Y₃AlN [No. 221], under biaxial strain of +1.6% in the (111) plane
functional: PBEsol
cell volume per atom: 21.6 Å³/atom

β-zinc molybdate
functional: PET-OMat-S (machine-learned potential)
remark: without LO-TO splitting
maximum zone-center phonon frequency (no LO-TO splitting): 801 cm⁻¹
measured: highest zone-centre phonon 878 cm⁻¹ (powder, FT-Raman)

Ca4ZnCd3Si4 [Imm2]
functional: PBEsol
remark: doubtful: the cell and its end members may not have kept one structure
excess enthalpy over a mechanical mixture of P63/mmc CaZnSi and P63/mmc CaCdSi: 8.583 meV/atom

ZrPS [No. 129]
functional: PBEsol
calculated band gap: 0.00 eV

Cd2Au3Si [R-3m]
functional: rSCAN
remark: doubtful: it includes the strain energy of another functional's geometry
formation energy: 0.00 eV/atom

SnPbGe4S2Te4 [Cm], +3% biaxial strain in the (001) plane, other dimensions held
functional: MS0
calculated smallest direct gap: 0.813 eV

NBrCl [No. 2], +2.4% biaxial strain parallel to (100), zero out-of-plane strain
functional: HSE06+D3
remark: without LO-TO splitting
maximum zone-center phonon frequency (no LO-TO splitting): 2547 cm⁻¹

CdCo₃O₄ [No. 166]
functional: PBEsol
remark: not the ground state
shear sound speed (polycrystalline): 1.853 km s⁻¹
Debye temperature from elastic constants: 291.5 K